Within optB88-vdW, O3PbV [P2_1/m] (magnetic moments reversed on every other (010) plane) (remark: doubtful: it includes the strain energy of another functional's geometry) is found to have an energy difference E − E_FM (reference initialized as FM) of 17.92 meV per V atom.

ordered In0.875Ga0.125As0.5P0.5 [Pm] was studied in PET-OMat-S (machine-learned potential) (remark: without LO-TO splitting), where its highest-frequency Γ mode without LO–TO splitting equals 314 cm⁻¹.

CaAs [P-62m] (+1% uniaxial strain along [0001]) was studied in HSE06 hybrid DFT, where its calculated smallest direct gap equals 1.499 eV.

C8H6Te2 [P2_1/c] (under 1.5 GPa pressure) was studied in PBE0-1/3, where its calculated smallest direct gap equals 3.624 eV.

Within DFT (PBEsol), EuF3 [P63/m] is found to have a DOS within ~0.2 eV of E_F of 2.344 states/eV per atom, a spin polarisation in the vicinity of the Fermi level of 100 % and a maximum atom-resolved spin moment of 5.918 μ_B.

Sr2HfTiSe6 [P4mm] (at 1.5 GPa) was studied in PET-MAD-S 1.6 (machine-learned potential), where its V/N equals 26.8 Å3/atom.

Fe2MnNi7Pd2 [Pmm2] (under biaxial strain of +3% in the (001) plane) was studied in rMS-RPBEl, where its magnetic moment per atom equals 1.29 Bohr magnetons per atom.

AlCuTe4Zn2 [C2] was studied in DFT (PBEsol), where its V/N equals 27.3 Å3/atom.

AgNi5Se [P4/mmm] (at the lattice parameters of Pd5AgSe) was studied in HISS, where its calculated band gap E_g equals 0.00 eV.

Within r2SCAN meta-GGA, F3SrTl [Pm-3m] (remark: doubtful: two programs disagree under PBEsol) is found to have a formation enthalpy of -3.16 eV per atom.

Within MACE-MPA-0 (machine-learned potential), Al6GaP7 [R3m] is found to have a V/N of 20.7 Å3/atom.

NZn4 [Pm-3m] was studied in vdW-DF2, where its V/N equals 16.7 Å3/atom.

Ba2CoAl [R3m] was studied in DFT (PBEsol), where its frequency of the lowest Γ-point optical mode (negative values denote imaginary frequencies) equals 39.21 cm⁻¹.

C10H8N2S [P-1] was studied in r2SCAN+D3(BJ) (remark: doubtful: two programs disagree under rVV10), where its b-axis lattice constant equals 8.108 angstrom. Measurements on it find a = 5.628, b = 8.359, c = 10.3 Å (120 K, X-ray diffraction, on the paper's own axes).

AlRbS2 [C2/c] was studied in r2SCAN0, where its calculated band gap E_g equals 5.37 eV.

ordered Li3Ba2Ta0.5Nb0.5N4 [C2] was studied in PET-MAD-S 1.6 (machine-learned potential), where its formation enthalpy equals -1.05 eV per atom.

Within WC, SnU [R-3m] (+2.4% strain along [0001], no Poisson relaxation) (remark: doubtful) is found to have a ⟨v_F⟩ of 2.365 10⁵ m/s.

Within optB88-vdW, Nb3Cr [Immm] (remark: doubtful: it includes the strain energy of another functional's geometry) is found to have a relative energy E_rel (reference: C2/m structure) of -0.54 meV per atom.

Within rSCAN, cadmium tin diphosphide [P-4m2] is found to have a hole effective mass m_h* harmonically averaged over directions of 0.103 mₑ and a median photon energy of the optical transitions of 3.903 eV.

Ni2Sc [Fd-3m] was studied in HSEsol, where its calculated band gap E_g equals 0.00 eV.

BaCuOS [Pmmm] (uniaxially strained by -1.5% along [001]) was studied in vdW-DF3-opt2, where its DOS within ~0.2 eV of E_F equals 0.404 states/eV per atom, its ⟨v_F⟩ equals 4.385 10⁵ m/s, its energy relative to the unstrained structure equals 0.652 meV per atom and its stress along the uniaxial loading direction (positive for tension) equals -0.640 GPa.

Within SG4, ordered Cd0.2Zn0.8Se0.2Te0.8 [Imm2] is found to have a transverse sound velocity v_t of the polycrystalline aggregate of 1.922 km/s and a θ_D^el of 211.2 K.

Within r2SCAN meta-GGA, ordered Al0.5Ga0.5NbO4 [Cm] is found to have a V/N of 12.1 Å3/atom.

Within PBEsol+SOC, Li2NbS4V [P-6m2] is found to have a hole effective mass m_h* harmonically averaged over directions of 0.829 mₑ.

Co3NiPd4 [Pmm2] was studied in PET-OMat-S (machine-learned potential), where its V/N equals 13.3 Å3/atom.

Within HSE06 hybrid DFT, Br5ClCrCs2 [I4mm] (under biaxial strain of +2.4% in the (001) plane) is found to have a maximum atom-resolved spin moment of 3.035 μ_B.

Within r2SCAN meta-GGA, ClINiO2Sr2 [I4mm] is found to have a magnetic moment per atom of 0.17 Bohr magnetons per atom.

Al6Ir5 [Immm] was studied in DFT-LDA, where its DOS within ~0.4 eV of E_F equals 0.260 states/eV per atom.

Within PET-OMat-S (machine-learned potential), CuLa3PbSe7 [P6_3] is found to have a frequency of the lowest Γ-point optical mode (negative values denote imaginary frequencies) of 34.25 cm⁻¹.

Within OFR2, Pb4Sn2Se5Te [P3m1] (remark: doubtful: it includes the strain energy of another functional's geometry) is found to have a formation enthalpy of -0.53 eV per atom.

Within DFT (PBEsol), PbSe2Zn [I-42d] is found to have a density of 6.983 g/cm³, an average nearest-neighbour interatomic distance of 2.576 angstrom, a unit-cell parameter a of 7.031 angstrom, a length of lattice vector c of 8.285 angstrom and a Pb-site bond length averaged over the 4 nearest neighbours of 2.983 angstrom.

Within r2SCAN meta-GGA, Ba2CoO2S2Zn [P3m1] (under biaxial strain of +1.2% in the (0001) plane) is found to have a magnetic moment per atom of 0.38 Bohr magnetons per atom.